{"formula": "tetragonal SrMg2SnSi", "sg": "#107", "xc": "r2SCAN meta-GGA", "volume [Å³/atom]": 25}
{"formula": "tetragonal MgPt2Al", "sg": "#123", "xc": "BEEF-vdW", "volume [Å³/atom]": 15}
{"formula": "Ru7Ir", "sg": "Cmm2", "xc": "TM", "volume [Å³/atom]": 14}
{"formula": "Mg3BN3", "sg": "P63/m", "case": "at 3 GPa", "xc": "PET-OMAD-S (machine-learned potential)", "volume [Å³/atom]": 10, "observed": "Mg3BN3 (P63/mmc) at ambient pressure: volume = 12.46 Å³/atom (diffraction)"}